Computed values

Task: estimate the r²SCAN0 result for AcSc7In8F48 (P-1).
Answer: atomic volume 16.0 Å^3/atom

Q: What does r²SCAN give for LaBi2Cu3O3Se3 (Pmmn)?
A: The atomic volume is 17.6 Å^3/atom.

Q: What does r²SCAN give for Mo$_2$COS (Cmcm)?
A: The atomic volume is 13.7 Å^3/atom.

Task: estimate the r²SCAN result for Li$_4$RhH$_4$ (I4/m).
Answer: atomic volume 8.8 Å^3/atom
In experiments on it, the volume is 9.18 Å³/atom (diffraction).

Q: What does r²SCAN+rVV10 give for AlS6SbSc2 (R-3)?
A: The atomic volume is 21.3 Å^3/atom.

Q: What does r²SCAN give for half-Heusler MgPdSb?
A: The atomic volume is 20.8 Å^3/atom.

Task: estimate the HSEsol result for Li$_2$Pb$_3$Cl$_8$ (C2/m) (nonmagnetic calculation).
Answer: atomic volume 28.0 Å^3/atom

Task: estimate the r²SCAN result for Cs2Na2PbSi11As10P2 (Pm).
Answer: atomic volume 27.9 Å^3/atom

Q: What does r²SCAN give for tetragonal CrB?
A: The atomic volume is 8.2 Å^3/atom.
In experiments on CrB (Cmcm), the volume is 8.55 Å³/atom (diffraction).

Task: estimate the r²SCAN result for LuScAs$_2$ (I4$_1$/amd).
Answer: atomic volume 21.7 Å^3/atom

Task: estimate the HSE result for Ba7SrPb6Ti2O24 (Cm).
Answer: atomic volume 14.8 Å^3/atom

Task: estimate the r²SCAN+rVV10 result for K2Ba4C12H7 (P-3m1).
Answer: atomic volume 15.4 Å^3/atom

Q: What does r²SCAN give for LaO (P-3m1)?
A: The atomic volume is 17.7 Å^3/atom.

Task: estimate the r²SCAN result for Mg$_4$Po$_3$Se (I$\bar{4}$2m).
Answer: atomic volume 33.8 Å^3/atom

Task: estimate the r²SCAN result for Pr5Th3N8 (R-3m).
Answer: atomic volume 17.6 Å^3/atom

Task: estimate the r²SCAN result for Rh4Pd2Be5 (Cmmm).
Answer: atomic volume 11.4 Å^3/atom

Q: What does r²SCAN give for Li2CoN (P-3m1)?
A: The atomic volume is 10.8 Å^3/atom.

Task: estimate the r²SCAN+rVV10 result for PbSn$_2$Te$_4$ (R$\bar{3}$m).
Answer: atomic volume 32.4 Å^3/atom

Q: What does r²SCAN give for Hf2Ni2Pd3Pt (Cm)?
A: The atomic volume is 14.8 Å^3/atom.

Task: estimate the HSE06+D3 result for Sb2Se2S (R-3m).
Answer: atomic volume 24.5 Å^3/atom

Q: What does r²SCAN give for LiTa$_5$O$_{13}$ (Pc)?
A: The atomic volume is 11.7 Å^3/atom.

Q: What does r²SCANh give for La$_{16}$SmIr$_{15}$O$_{48}$ (P$\bar{1}$)?
A: The atomic volume is 12.8 Å^3/atom.

Task: estimate the r²SCAN result for Zr5Pb2B8 (P-3m1).
Answer: atomic volume 13.4 Å^3/atom

Task: estimate the HSE result for TiGe$_2$O$_6$ (P321).
Answer: atomic volume 9.5 Å^3/atom